Compound, Symmetry, Case, Method, Result, experimental value
B-type scandium oxide, -, -, r2SCAN, calculated band gap 4.1 eV, "Sc2O3 (Ia-3): optical gap 5.65 eV (polycrystal, Tauc analysis of the UV absorption edge)"
H4TeY2, R-3m, -, vdW-DF-cx, softest optical mode frequency at q = 0 (negative if unstable) 111.5 cm^-1, -
Pb3S4Se2Sn3, P3m1, under uniaxial strain of +1% in the [0001] direction, LDA, strain energy Es 0.401 meV per atom; uniaxial normal stress (compression negative) 0.501 GPa, -
Al2Cu3Ni2, C2/m, -, PBEsol, enthalpy of formation -0.3 eV/atom, -
N2Sc2Zr, Immm, -, PBEsol, "DOS near EF (about ±0.2 eV) 0.510 states/eV per atom; shear modulus (VRH average) 109.2 GPa; polycrystalline Young's modulus (Hill) 267.9 GPa; free-carrier plasma energy averaged over all directions 4.181 eV; product of resistivity and electron mean free path, averaged over directions 12.83 10⁻¹⁶ Ω m²; Poisson's ratio (Voigt–Reuss–Hill average) 0.227", -
Cu2S2Se2TiZn, Fmm2, -, r2SCAN, enthalpy of formation -0.8 eV/atom, -
AsGe2Ti3Zr3, P-62m, -, r2SCAN, softest optical mode frequency at q = 0 (negative if unstable) 138.8 cm^-1, -
La2PtTe, R-3m, -, BEEF-vdW, mean atomic volume 32 Å^3/atom, -